First-principles data

Compound & Space group & System & Method & Remark & Result & experiment \\
\hline
Li$_{8}$VO$_{6}$ & R$\bar{3}$ & - & PW91 & - & total magnetic moment per atom 0.07 μB per atom & - \\
WN & P63mc & +4.5% biaxial strain in the (0001) plane & DFT-LDA & - & calculated VBM–CBM gap 0.00 eV & - \\
K$_{2}$TaSbO$_{6}$ & P4/mmm & - & MACE-MPA-0 (machine-learned potential) & - & volume 13.1 Å³/atom & - \\
Hf$_{5}$CN$_{4}$ & I4/mmm & -4.5% uniaxial strain along [110], other dimensions held & GGA-PBE & - & average nearest-neighbor distance 2.174 Å; shortest N–neighbor distance in the first coordination shell 2.174 Å; maximum distance from N to its first-shell neighbors 2.316 Å & - \\
aluminum vanadate & I$\bar{4}$m2 & on the lattice of GaVO4 & GGA-PBE & - & calculated smallest direct gap 0.604 eV & - \\
MnFCl & F$\bar{4}$3m & - & r2SCAN meta-GGA & not the ground state & max. atomic spin moment m$_{s}$ 4.492 μB & - \\
Na$_{8}$Ti$_{3}$SnO$_{12}$ & C2 & at 8 GPa & PET-MAD-S 1.6+D3(BJ) (machine-learned potential) & - & volume 10.2 Å³/atom & - \\
GeSi$_{9}$ & I$\bar{4}$ & on the lattice of SnSi9 & r2SCAN meta-GGA & - & harmonic mean of the directional hole effective masses 0.203 m₀ & - \\
Co3Pt3Ni2 & Pmm2 & - & EAM (force field) & - & wavenumber of the lowest-lying optical phonon at the Brillouin zone centre (negative if imaginary) 41.95 cm-1 & - \\
HCl & I4mm & at 1 GPa & DFT-LDA & - & volume 14.9 Å³/atom & HCl (Cmc21) at ambient pressure: volume 19.77 Å³/atom (diffraction) \\
WMoO6 & Cmmm & at 15 GPa & GGA-PBEsol & - & calculated VBM–CBM gap 0.29 eV & - \\
Pt$_{4}$SiGe$_{3}$ & Pm & - & MACE-MPA-0 (machine-learned potential) & - & Voigt–Reuss–Hill shear modulus 48.20 GPa; modulus of elasticity (Hill average) 131.1 GPa & - \\